Computed values

When Zr3MoZn2 in No. 65 is calculated with N12, the cell volume per atom is 18.3 Å^3/atom.

We ran SevenNet-l3i5 (machine-learned potential) on MgAg2SnTe2Se2 in Fmm2 and found that its cell volume per atom is 31.3 Å^3/atom.

When ZrTiSe2Te2 in P2/m is calculated with rVV10, the cell volume per atom is 27.2 Å^3/atom.

When ordered Zr1.5Ti1.5Sn in No. 6 is calculated with PBEsol, the cell volume per atom is 19.7 Å^3/atom.

We ran PET-MAD-S 1.6 (machine-learned potential) on BaSr3Mg2S4Br4 in No. 38 and found that its cell volume per atom is 27.6 Å^3/atom.

When Ta4AlGe in I422 is calculated with PET-OMAD-S (machine-learned potential), the cell volume per atom is 16.6 Å^3/atom.

When Mg4SnGeO8 in No. 216 is calculated with TM, the cell volume per atom is 10.7 Å^3/atom.

When Pt3Ge4 in C2/m is calculated with PBEsol, the cell volume per atom is 17.5 Å^3/atom.

When C14 Laves phase ZrRe2 is calculated with PBEsol, the cell volume per atom is 17.1 Å^3/atom.

Measurements on Ba2NiMoO6 (Fm-3m) find a volume of 13.03 Å³/atom (diffraction). When double perovskite Ba2NiMoO6 is calculated with r2SCAN+rVV10, the cell volume per atom is 12.9 Å^3/atom.

We ran PBEsol on ZnGa2S2Se2 in No. 1 and found that its cell volume per atom is 22.1 Å^3/atom.

When La5YBi2Te4 in C2 is calculated with HISS, the cell volume per atom is 33.9 Å^3/atom.

When RbTlIn2I4 in P2/m is calculated with r2SCAN, the cell volume per atom is 45.0 Å^3/atom.

When Ca2ScSbO6 in Fm-3m is calculated with PBEsol, the cell volume per atom is 12.7 Å^3/atom.

We ran LDA on AgInTeSe in No. 24 and found that its cell volume per atom is 28.9 Å^3/atom.

When Y5RhAu4 in No. 123 is calculated with r2SCAN, the cell volume per atom is 22.4 Å^3/atom.

We ran HSE06 on melilite-type Sr2CdGe2OS6 and found that its cell volume per atom is 24.4 Å^3/atom.

We ran PBEsol on Mg3HfTi2Pd6 in No. 65 and found that its cell volume per atom is 16.1 Å^3/atom.

We ran Stillinger-Weber (force field) on HgZn2S3 in P21 and found that its cell volume per atom is 21.5 Å^3/atom.

We ran HISS on Zr3In2Ga in No. 123 and found that its cell volume per atom is 20.7 Å^3/atom.

We ran SevenNet-0 (machine-learned potential) on B2 Mo0.5W0.5 and found that its cell volume per atom is 16.1 Å^3/atom.

When VCr3 in No. 63 is calculated with r2SCAN, the cell volume per atom is 11.7 Å^3/atom.

When Pb4SnSe5 in No. 12 is calculated with PET-MAD-S 1.6 (machine-learned potential), the cell volume per atom is 29.2 Å^3/atom.

When Sc4TlIn3Se8 in No. 166 is calculated with MACE-MPA-0 (machine-learned potential), the cell volume per atom is 26.1 Å^3/atom.